First-principles data

* Ba₂SnRuO₆ (space group P4/mmm): WC magnetic moment per atom 0.19 μB per atom
* WVS₃Se (space group P3m1), +1% uniaxial strain parallel to [112̄0]: LDA magnetic moment per atom 0.11 μB per atom
* Gd2CoGa4Al4 (space group P4/mmm), +2.4% shear strain between [110] and [001]: PBE magnetic moment per atom 1.25 μB per atom
* ordered Sr₂Mo₀.₅W₀.₅CrO₆ (space group I4/mmm): HSEsol (remark: not the ground state; doubtful) magnetic moment per atom 0.24 μB per atom
* BaFe₂P₂I₂ (space group Immm): PBEsol (remark: doubtful: the cells may differ in a second way, such as a distortion that only some of them made, so their differences needn't come from the stated change) magnetic moment per atom 0.34 μB per atom
* pyrophanite (MnTiO₃) (space group R3̄), (0001) plane strained biaxially by -1.5%: PBEsol magnetic moment per atom 0.00 μB per atom
* CuIn₂GeO₆ (space group P6̄m2): r2SCAN magnetic moment per atom 0.12 μB per atom
* MnSO4 (space group Cmcm), +1.5% biaxial strain in the (100) plane, other dimensions held: LDA magnetic moment per atom 0.83 μB per atom
* SrZrFe₄ (space group F4̄3m), P = 16 GPa: PBE (remark: doubtful) magnetic moment per atom 0.98 μB per atom
* FeCoPtNi (space group Pmmm), +1.5% [010]/[100] shear strain: LDA magnetic moment per atom 1.32 μB per atom; vs lab value: unstrained FeCoPtNi (alloy, Fm-3m): saturation moment per atom 1.452 μB (50 K, isothermal magnetization)
* Cr₂SbTe (space group P6̄m2), (0001) plane strained biaxially by +1.2%: AM05 magnetic moment per atom 1.47 μB per atom
* L10 FePt, P = 10 GPa: PBEsol magnetic moment per atom 1.58 μB per atom; vs lab value: FePt (P4/mmm) at ambient pressure: net moment 1.7 μB/atom
* VSn₃S₄Se₄ (space group P3̄m1), -3% uniaxial strain parallel to [11̄00]: LDA magnetic moment per atom 0.09 μB per atom
* ordered HgMnSe₀.₅Te₁.₅ (space group P3m1): r2SCAN (remark: doubtful: it relaxed to a cell whose proportions differ from the given one's by over 8%) magnetic moment per atom 0.77 μB per atom
* W2TiVO8 (space group Immm), +2.4% biaxial strain in the (001) plane, other dimensions held: r2SCAN (remark: not the ground state) magnetic moment per atom 0.25 μB per atom
* fcc Ni: optB88-vdW magnetic moment per atom 0.62 μB per atom; vs lab value: saturation moment per atom 0.61 μB (fcc, 0 K)
* FeF₂ (space group P4₂/mnm), -1% uniaxial strain parallel to [110]: LDA (remark: not the ground state) magnetic moment per atom 1.33 μB per atom; vs lab value: FeF2 (amorphous): saturation moment per atom 1.3 μB (film, approximate; saturated at high field, below 21 K, magnetization)
* NaFe₄Sb₁₂ (space group Im3̄), (001) plane strained biaxially by +4.5%: r2SCAN magnetic moment per atom 0.21 μB per atom
* CuMn₄AlSe₈ (space group F4̄3m): HSE06 magnetic moment per atom 1.14 μB per atom
* CoNi₂Cu₂ (space group R3m), -1.5% (0001) biaxial strain, out-of-plane dimension fixed: PBE magnetic moment per atom 0.45 μB per atom
* Sr₂FeNbO₆ (space group P4/mmm), (110) plane strained biaxially by +4.5%: HSE06 magnetic moment per atom 0.50 μB per atom
* EuFe₄Ga₄Al₄ (space group I4/mmm): PBE+U magnetic moment per atom 0.06 μB per atom
* Fe₂C (space group Pnnm), +3% (100) biaxial strain, out-of-plane dimension fixed: BLYP magnetic moment per atom 1.09 μB per atom; vs lab value: unstrained Fe2C (ε): saturation moment per atom 1.15 μB
* FeMnPdNi (space group Pmmm), -2% uniaxial strain parallel to [010]: PBE magnetic moment per atom 1.84 μB per atom